First-principles data

| Compound | Space group | Method | Remark | Result | experiment |
|---|---|---|---|---|---|
| Ba12CoRu3O28 | P1 | r2SCAN | - | largest atomic moment 1.34 μB; magnetisation 0.08 T; size of the spin polarisation at Fermi level 96 %; lead of parallel spins over the best other order 13 meV per magnetic atom | - |
| CoMgO₂ | P2₁/m | r2SCAN+U+rVV10 | - | largest atomic moment 2.60 μB; magnetisation 0.00 T; lead of parallel spins over the best other order -26 meV per magnetic atom | - |
| CuCr2O4 | I41/amd | r2SCAN+rVV10 | - | largest atomic moment 2.29 μB; magnetisation 0.00 T; lead of parallel spins over the best other order -5 meV per magnetic atom | ordered moment 2.61 μB (for Cr, the total of its ferrimagnetic and antiferromagnetic components, at 2 K, by neutron diffraction, on a powder), saturation moment per atom 0.071 μB (tetragonal spinel (c/a < 1), approximate) |
| Ni2Ir | Immm | r2SCAN | - | largest atomic moment 0.86 μB; magnetisation 0.79 T; size of the spin polarisation at Fermi level 24 %; lead of parallel spins over the best other order 55 meV per magnetic atom | - |
| MnZnTeO₆ | P-31c | r2SCAN+U | - | largest atomic moment 2.59 μB; magnetisation 0.00 T; lead of parallel spins over the best other order -2 meV per magnetic atom | - |
| HfCrTe₄ | P2/m | r2SCAN+rVV10 | the magnetic order is undecided | largest atomic moment 3.03 μB; magnetisation 0.18 T; size of the spin polarisation at Fermi level 36 %; lead of parallel spins over the best other order 1 meV per magnetic atom | - |
| Ga₂Fe₂Y₂C | C2/m | r2SCAN | - | largest atomic moment 2.23 μB; magnetisation 0.00 T; size of the spin polarisation at Fermi level 0.00 %; lead of parallel spins over the best other order -126 meV per magnetic atom | - |
| Sc5MnRh6 | Immm | r2SCAN | - | largest atomic moment 4.12 μB; magnetisation 0.28 T; size of the spin polarisation at Fermi level 19 %; lead of parallel spins over the best other order 23 meV per magnetic atom | - |
| Bi2CuO4 | P4/ncc | r2SCAN+rVV10 | - | largest atomic moment 0.62 μB; magnetisation 0.00 T; lead of parallel spins over the best other order -12 meV per magnetic atom | ordered moment 0.85 μB (for Cu, by neutron diffraction) |
| Ba2MnB6O12 | R-3 | r2SCAN | the magnetic order is undecided | largest atomic moment 4.29 μB; magnetisation 0.24 T; lead of parallel spins over the best other order 0.0 meV per magnetic atom | - |
| BiCo2O6 | P-31m | r2SCAN | the magnetic order is undecided | largest atomic moment 0.43 μB; magnetisation 0.17 T; size of the spin polarisation at Fermi level 72 %; lead of parallel spins over the best other order 4 meV per magnetic atom | - |
| trirutile-type nickel antimonate | - | r2SCAN+U+rVV10 | - | largest atomic moment 1.71 μB; magnetisation 0.00 T; lead of parallel spins over the best other order -6 meV per magnetic atom | ordered moment 1.6 μB (for Ni, 1.5 K, neutron powder diffraction) |
| FeCa₁₆Si₇O₃₂ | P1 | r2SCAN | the magnetic order is undecided | largest atomic moment 2.76 μB; magnetisation 0.07 T; lead of parallel spins over the best other order 0.0 meV per magnetic atom | - |
| CrCa₁₇Ba₉O₂₇ | Cm | r2SCAN0 | the magnetic order is undecided | largest atomic moment 3.28 μB; magnetisation 0.05 T | - |
| Nb₈AgCa₇F₄₈ | P-1 | r2SCAN | the magnetic order is undecided | largest atomic moment 0.46 μB; magnetisation 0.07 T; size of the spin polarisation at Fermi level 100 %; lead of parallel spins over the best other order 1 meV per magnetic atom | - |
| In₂CdGd | Cmcm | r2SCAN | - | largest atomic moment 7.23 μB; magnetisation 0.00 T; size of the spin polarisation at Fermi level 0.00 %; lead of parallel spins over the best other order -31 meV per magnetic atom | - |
| RhV | Cmmm | r2SCAN | - | largest atomic moment 0.54 μB; magnetisation 0.00 T; size of the spin polarisation at Fermi level 0.00 %; lead of parallel spins over the best other order -5 meV per magnetic atom | - |
| Ba24CrZr5O36 | P-1 | r2SCAN | the magnetic order is undecided | largest atomic moment 1.70 μB; magnetisation 0.02 T; lead of parallel spins over the best other order 0.0 meV per magnetic atom | - |
| Eu₄LiB₃N₆ | Im-3m | r2SCAN | - | largest atomic moment 6.72 μB; magnetisation 1.66 T; size of the spin polarisation at Fermi level 100 %; lead of parallel spins over the best other order 22 meV per magnetic atom | - |
| Mn2OsGe5 | P-4n2 | r2SCAN | - | largest atomic moment 3.17 μB; magnetisation 0.06 T; size of the spin polarisation at Fermi level 3 %; lead of parallel spins over the best other order -167 meV per magnetic atom | - |
| Co₃YB₂ | P6/mmm | r2SCAN | - | largest atomic moment 0.62 μB; magnetisation 0.00 T; size of the spin polarisation at Fermi level 0.00 %; lead of parallel spins over the best other order -16 meV per magnetic atom | - |
| FeBi₂O₆ | P4₂/mnm | r2SCAN+U | - | largest atomic moment 3.97 μB; magnetisation 0.44 T; size of the spin polarisation at Fermi level 57 %; lead of parallel spins over the best other order 6 meV per magnetic atom | - |
| Fe4CoAlB2 | I4/mcm | r2SCAN | - | largest atomic moment 2.43 μB; magnetisation 1.58 T; size of the spin polarisation at Fermi level 55 %; lead of parallel spins over the best other order 33 meV per magnetic atom | - |
| Fe5Co4Ge | C2/m | r2SCAN | - | largest atomic moment 3.04 μB; magnetisation 2.08 T; size of the spin polarisation at Fermi level 4 %; lead of parallel spins over the best other order 142 meV per magnetic atom | - |